When TaNbS5 (space group Imma) is calculated with PW91 (remark: doubtful: the average over energy may be far from the value at the Fermi level itself, and can even change the other way), the density of states within about 0.4 eV of the Fermi energy is 0.421 states/eV per atom.
When Si2CN4 (space group Aea2) (+3.6% biaxial strain in the (001) plane, other dimensions held) is calculated with PBE0@PBE, the calculated VBM–CBM gap is 6.24 eV.
When trigonal Ba$_{2}$SrTi$_{3}$O$_{9}$ (space group P$\bar{3}$m1) is calculated with SevenNet-l3i5 (machine-learned potential), the lowest optical phonon frequency at Γ (imaginary shown as negative) is -202.3 cm⁻¹.
We ran DFT-PBEsol on Al3NO3 (space group R-3m) and found that its lattice parameter a is 5.629 angstrom, its unit-cell parameter c is 14.00 angstrom, its calculated density is 3.707 g/cm3, its nearest-neighbor distance averaged over all atoms is 1.854 angstrom, its shortest Al–neighbor distance in the first coordination shell is 1.819 angstrom and its longest Al–neighbour distance in the first coordination sphere is 1.973 angstrom. Experiment gives Al3NO3 (cubic, Fd-3m) a density of 3.78 g/cm³ (calculated from lattice parameter).
When trigonal Ta$_{2}$SSe$_{3}$ (space group P3m1) is calculated with PBE+D3(BJ), the volume per atom is 20.3 Å^3/atom.
We ran DFT-PBEsol on orthorhombic Sr$_{4}$ZrTi$_{3}$O$_{12}$ (space group Pmmm) (at 6 gigapascals) and found that its volume per atom is 12.0 Å^3/atom.
We ran revTPSS on orthorhombic Co$_{2}$CuNi (space group Cmmm) and found that its magnetization M is 0.99 μ_B/atom.
We ran HSE03 on monoclinic VCuI$_{2}$F (space group C2/m) (remark: doubtful: differences from other cells or methods may come from unequal k-meshes, smearings or other settings) and found that its highest spin moment of any atom is 2.115 Bohr magnetons.
We ran WC on IrCu2Sn (space group R3m) (at 2.5 GPa) and found that its density of states within about 0.2 eV of the Fermi energy is 0.272 states/eV per atom.
We ran DFT (LDA) on body-centered cubic nickel (at 2.5 gigapascals) and found that its lattice parameter a is 2.709 angstrom, its calculated density is 9.803 g/cm3, its nearest-neighbor distance averaged over all atoms is 2.346 angstrom, its shortest Ni–neighbor distance in the first coordination shell is 2.346 angstrom, its longest Ni–neighbour distance in the first coordination sphere is 2.346 angstrom and its relative volume change is -0.949 %. In experiments on Ni (bcc, Im-3m), a = 2.82 Å (film, for GaAs(001), epitaxial on GaAs(001), grown at 170 K). In experiments on Ni (fcc, Fm-3m) at ambient pressure, the density is 8.8 g/cm³ (293 K).
We ran PET-MAD-S 1.6 (machine-learned potential) on wurtzite gallium phosphide (space group P6$_{3}$mc) (+3% (11$\bar{2}$0) biaxial strain) (remark: without LO-TO splitting) and found that its highest Γ-point phonon frequency is 342 cm⁻¹. When unstrained GaP (zinc blende, F-43m) is measured, the highest zone-centre phonon is 367 cm⁻¹ (Raman spectroscopy).
We ran DFT-PBEsol on marcasite-type ruthenium diantimonide ((001)-plane biaxial strain: +2%, cell clamped out of plane) and found that its calculated VBM–CBM gap is 0.00 eV. Experimentally, unstrained RuSb2 (orthorhombic marcasite-type, Pnnm) has a band gap of 0.29 eV (single crystal, electrical resistivity).
We ran DFT (LDA) on rhombohedral Ti$_{2}$CN (space group R$\bar{3}$m) (+2.25% (0001) biaxial strain) and found that its volume per atom is 9.7 Å^3/atom.
When fcc Fe (space group Fm-3m) is calculated with PET-OMat-S (machine-learned potential), the bulk elastic modulus is 110 GPa. As measured, Fe (Fm-3m) has a bulk modulus of 127 GPa (fcc, zero-pressure term of linear pressure fit, synchrotron X-ray diffraction).
We ran PBE+D3(BJ) on trigonal HfZr$_{3}$Se$_{8}$ (space group P$\bar{3}$m1) (+1.5% (0001) biaxial strain) and found that its volume per atom is 24.9 Å^3/atom.
When CuAu-ordered InGaSb$_{2}$ (space group P$\bar{4}$m2) (+2% [110] uniaxial strain, lateral dimensions fixed) is calculated with DFT-PBEsol (remark: without LO-TO splitting), the highest Γ-point phonon frequency is 194 cm⁻¹.